DFT results

With r²SCAN, we obtain for ThOs2Ge2 (space group I4/mmm) a volume of 18 Å^3/atom. Calculations on MgZrO3 (space group R3c) with r²SCAN yield a mass density of 4.73 g/cc, a signed distance to the hull of all other phases (positive above) of 48 meV atom⁻¹ and a cohesive energy of 6.57 eV/atom. Calculations on a (11-20) slab of Sr6CdHf(BO3)6 (space group R-3) with r²SCAN (remark: about 1.6 eV more on a face of like energy) yield a semi-local DFT electron affinity (EA) of -0.45 eV and a semilocal ionisation potential IP = E_vac − E_V of 4.44 eV. Calculations on La3YCu28O48 (space group Fm-3) with r2SCAN+U (remark: the magnetic order is undecided) yield a net spin moment of 0.0 μ_B/atom. With r2SCAN+rVV10, we obtain for Fe4AlGe (space group C2/m) a site magnetic moment (max.) of 2.61 μB, a magnetization of 1.58 T, a magnitude of the spin polarisation of the Fermi-level density of states of 30 % and a lowest energy among non-FM spin configurations, referenced to FM of 89 meV per magnetic atom. Calculations on a neutral nitrogen-site vacancy (V_N) in Ca3PdN (space group Pnma) (N-rich conditions) with r²SCAN yield a defect formation enthalpy ΔH_f of 2.2 eV. Calculations on LiLa4AlO8 (space group Cmmm) with HSE06 yield a calculated band-gap energy of 3.7 eV. Calculations on Te3SeO8 (space group P-1) with G0W0@r2SCAN yield a calculated E_g^QP (G₀W₀) of 4.43 eV. With r2SCAN+rVV10, we obtain for the (1-11) surface of Ag3BiTe4 (space group P-1) a γ_surf of 0.4 J m-2. With HSE06, we obtain for CdBe2Se3 (space group Cmc21) a calculated band-gap energy of 3.4 eV. With r²SCAN, we obtain for a neutral tellurium-site vacancy (V_Te) in In2GeTe (space group I-42d) (Te-rich conditions) a defect formation enthalpy ΔH_f of 2.9 eV. When RbNaS (P4/nmm) is measured, the volume is 27.78 Å³/atom (diffraction). With r²SCAN, we obtain for RbNaS (space group P4/nmm) a volume of 28 Å^3/atom. Calculations on a (12-32) slab of Sm2Rh3Zn (space group R-3m) with r²SCAN yield a γ_surf of 1.6 J m-2. With r2SCAN+rVV10, we obtain for a (110) slab of Hg8Cd3VTe12 (space group P1) a γ_surf of 0.3 J m-2. Calculations on Th5C4 (space group R-3m) with r²SCAN yield an E_form of -0.4 eV/atom. With r²SCAN, we obtain for a (114) slab of ZrCu2Si2 (space group I4/mmm) a γ_surf of 1.5 J m-2.